At the SevenNet-0 (machine-learned potential) level, rutile magnesium fluoride in P4$_2$/mnm, no. 136 ((001)-plane biaxial strain: -1%) shows an atomic volume of 11.1 Å^3/atom. Experimentally, unstrained MgF2 (P42/mnm) has a volume of 10.87 Å³/atom (diffraction).